Compound; Symmetry; Case; Functional; Remark; Result; lab value
tetragonal Ga1 O3 Y1; P4mm; -; r2SCAN+D3(BJ); -; average electron effective mass 0.36 m₀; -
monoclinic trizinc diantimonide; C2/m; -2.4% biaxial strain in the (010) plane; PET-MAD-S 1.6 (machine-learned potential); -; "strain energy per atom 8.144 meV atom⁻¹; average in-plane normal stress (+ tensile, − compressive) -2.203 GPa"; -
cubic Ir4 Mg1 Sc1; F4̄3m; -0.5% uniaxial strain along [111]; PET-OMat-S (machine-learned potential); -; mean atomic volume 16.8 Å³/atom; -
monoclinic H4 Pb1; C2/c; -; GW (G0W0@r2SCAN); -; calculated band gap 6.21 eV; -
cubic In1 Ni4 U1; F4̄3m; -; PBEsol; -; magnetization M 0.04 μB/atom; -
FeB-type titanium monoboride; -; -; r²SCAN; -; "cell length a 6.104 Å; unit-cell edge length b 3.047 Å; c-axis length 4.556 Å; density ρ 4.599 g/cm3; average nearest-neighbor distance ⟨dNN⟩ 2.080 Å"; a = 6.14, b = 3.06, c = 4.57 Å (polycrystal, Debye-Scherrer X-ray powder diffraction, on the paper's own axes), density 4.5 g/cm³
tetragonal O4 Sn1 Ti1; I4̄m2; -; HSE06; -; mean atomic volume 12.5 Å³/atom; -
orthorhombic ordered NbAl₀.₅Ga₀.₅; F222; -; LDA; -; DOS within ~0.4 eV of EF 0.368 states/eV per atom; -
tetragonal Cl4 Cs1 H2 Rb1; I422; at 1.5 GPa; BEEF-vdW; -; average electron effective mass 0.46 m₀; -
rhombohedral Br1 Ca1 Cs1 O6 Sr1; R3; -; r2SCAN-L; doubtful: it includes the strain energy of another functional's geometry; heat of formation -1.32 eV/atom; -
rhombohedral Fe1 K2 O6 Ru1; R3m; -1.5% uniaxial strain along [0001]; PBEsol; -; "DOS within ~0.2 eV of EF 0.350 states/eV per atom; degree of spin polarisation around EF -24.33 %; largest single-site spin moment (m_max) 1.150 μ_B; strain energy per atom 0.867 meV atom⁻¹; uniaxial tensile stress (negative in compression) -1.017 GPa"; -
KReBr6; R-3; -; r²SCAN; -; mean atomic volume 33.4 Å³/atom; -